{"compound": "Y3TaO7", "space_group": "C2221", "system": "+2% uniaxial strain along [010]", "method": "PBEsol", "a-axis lattice constant [Å]": 7.427, "cell length b [Å]": 10.65, "c-axis length [Å]": 7.360, "density [g/cc]": 6.387, "average nearest-neighbour interatomic distance [Å]": 2.093, "shortest Ta–X distance (X in the first shell) [Å]": 1.933, "experimental value": "Y3TaO7 (C2221): a = 7.424, b = 10.476, c = 7.452 Å (diffraction, on the paper's own axes)"}
{"compound": "Ag5AuIn2", "space_group": "C222", "system": "-0.8% uniaxial strain along [010]", "method": "PBEsol", "remark": "doubtful: the k-mesh, or the interpolation on it, may be too coarse", "mean density of states in a window of roughly ±0.2 eV centred on E_F [states/eV per atom]": 0.305}
{"compound": "TiSnSr2O6", "space_group": "No. 225", "method": "B3LYP", "computed smallest direct gap [eV]": 5.011}
{"compound": "ordered Si0.5Ge0.5", "space_group": "No. 194", "method": "SevenNet-l3i5 (machine-learned potential)", "C44 [GPa]": 36.78, "isotropic Poisson ratio (VRH)": 0.396, "polycrystalline longitudinal elastic wave velocity v_l [km s⁻¹]": 4.626, "isotropic aggregate V_S [km s⁻¹]": 1.916, "θ_D from elastic constants [K]": 245.3}